LiBGeO4 (I-4): calculated and measured properties

Lattice constant a
- lab: 4.508 Å (powder XRD)
- calculated, DFT-PBEsol: 4.513 Å
- calculated, DFT-r2SCAN: 4.496 Å
- calculated, DFT-HSE06: 4.499 Å
- calculated, DFT-PBE: 4.551 Å

Lattice constant c
- lab: 6.901 Å (single crystal, single-crystal XRD)
- lab: 6.898 Å
- calculated, DFT-HSE06: 6.931 Å
- calculated, DFT-PBEsol: 6.9 Å
- calculated, DFT-PBE: 6.989 Å
- calculated, DFT-r2SCAN: 6.908 Å

Volume
- lab: 9.99 Å³/atom (diffraction)
- calculated, DFT-PBEsol: 10.03 Å³/atom
- calculated, DFT-PBE: 10.34 Å³/atom
- calculated, r²SCAN+rVV10: 9.86 Å³/atom
- calculated, WC: 10.14 Å³/atom
- calculated, MACE-MPA-0+D3(BJ) (machine-learned potential): 10.15 Å³/atom
- calculated, PBEsol+D3(BJ): 9.976 Å³/atom
- calculated, DFT (LDA): 9.702 Å³/atom
- calculated, rev-vdW-DF2: 10.19 Å³/atom
- calculated, DFT-r2SCAN: 9.98 Å³/atom
- calculated, PET-OMat-S+D3(BJ) (machine-learned potential): 10.07 Å³/atom
- calculated, SevenNet-l3i5+D3(BJ) (machine-learned potential): 10.1 Å³/atom
- calculated, r²SCAN+D3(BJ): 9.852 Å³/atom
- calculated, DFT-HSE06: 10 Å³/atom
- calculated, SevenNet-0 (machine-learned potential): 10.36 Å³/atom